Calculated properties

[DFT (PBEsol)] indium aluminum oxide (InAlO3) (R3c): electron effective mass m* = 0.28 m_0
[r2SCAN meta-GGA] CaMn2Sb2 (P-3m1), -2.4% biaxial strain in the (0001) plane, other dimensions held: maximum local spin moment = 4.173 μ_B [measured: unstrained CaMn2Sb2 (trigonal CaAl2Si2-type, P-3m1): ordered moment = 2.8 μB (for Mn, neutron diffraction)]
[PET-OMat-S+D3(BJ) (machine-learned potential)] scandium tantalum chloride (ScTaCl8) (P2): cell volume per atom = 26.4 Å3/atom
[DFT (PBE)] Ti7C3N4 (I4mm), at 3 GPa: density of electronic states g(E) within roughly 0.4 eV on either side of the Fermi level = 0.310 states/eV per atom
[GFN1-xTB (tight binding)] 2H-tungsten diselenide (P63/mmc), +1.5% biaxial strain in the (0001) plane: cell volume per atom = 19.3 Å3/atom [measured: unstrained WSe2 (P63/mmc): volume = 20.15 Å³/atom (diffraction)]
[r2SCAN meta-GGA] GeSSe, 2D sheet: theoretical band gap Eg = 0.44 eV
[DFT (PBEsol)] GaAlNSb (Pmm2): density of electronic states g(E) within roughly 0.2 eV on either side of the Fermi level = 0.322 states/eV per atom, avg. Fermi velocity vF = 7.163 10⁵ m/s
[revPBE+D3(BJ)] Zn4TeO7 (F-43m): theoretical band gap Eg = 0.00 eV
[optB86b-vdW] 4H-silicon carbide (remark: doubtful: it includes the strain energy of another functional's geometry): enthalpy of formation = -0.29 eV per atom [measured: formation enthalpy = -66.6 kJ/mol (4H)]
[EAM (force field)] L10 PdNi (P4/mmm): bulk modulus B = 155 GPa
[DFT-LDA] CoCuSbP (P3m1), +1% biaxial strain in the (11-20) plane: cell volume per atom = 15.2 Å3/atom
[r2SCAN meta-GGA] Ga2AlNAs2 (P3m1): density of electronic states g(E) within roughly 0.2 eV on either side of the Fermi level = 0.047 states/eV per atom
[TPSS] triiron aluminide (Fe3Al) (Fm-3m): magnetization M = 1.49 μB/atom [measured: saturation moment per atom = 1.3 μB]
[DFT (PBE)] lanthanum scandium lutetium oxide (LaSc2LuO6) (R32): cell volume per atom = 13.0 Å3/atom
[DFT (PBE)] ZrCoAs (P-42m): enthalpy of formation = -0.47 eV per atom
[r2SCAN+rVV10] Rh4SiAs (R-3m): density of electronic states g(E) within roughly 0.2 eV on either side of the Fermi level = 0.465 states/eV per atom
[DFT (PBEsol)] rock-salt RbH (Fm-3m): average electronic part of the relative permittivity = 2.956
[DFT (PBEsol)] Ru-Rh-Co-Al compound RuRhCo2Al4 (Pmm2): density of electronic states g(E) within roughly 0.4 eV on either side of the Fermi level = 0.398 states/eV per atom
[HSE06@PBE] MgGe2O3 (P4mm), on the lattice of MgSn2O3: theoretical band gap Eg = 2.09 eV
[DFT (PBEsol)] sinoite (disilicon dinitride oxide), +3% biaxial strain in the (001) plane, other dimensions held: energy difference ΔE with respect to the unstrained lattice = 24.81 meV/atom, average of the two in-plane principal stresses (tension taken as positive) = 11.29 GPa
[MACE-MPA-0+D3(BJ) (machine-learned potential)] Ba3SnTi2O9 (Amm2): Voigt–Reuss–Hill shear modulus = 80.22 GPa, E_Hill = 197.2 GPa, Poisson's ratio from the Hill-averaged bulk and shear moduli = 0.229, longitudinal acoustic velocity (polycrystalline average) = 6.021 km s⁻¹, vt (polycrystal) = 3.570 km s⁻¹, Debye temperature from elastic constants = 493.7 K
[GW (G0W0 from PBE)] Ga2AlPAs2 (P3m1), +1.5% biaxial strain in the (11-20) plane, other dimensions held: theoretical band gap Eg = 1.28 eV
[MACE-MPA-0 (machine-learned potential)] klockmannite copper monoselenide (P63/mmc), +0.75% biaxial strain in the (0001) plane: energy difference ΔE with respect to the unstrained lattice = 1.126 meV/atom, average of the two in-plane principal stresses (tension taken as positive) = 1.155 GPa
[r2SCAN meta-GGA] Al-Pt compound AlPt (R-3m), on the lattice of NiPt: theoretical band gap Eg = 0.00 eV [measured: unstrained AlPt (cubic chiral B20 (FeSi type), P213): band gap = 0 eV (metallic, no gap)]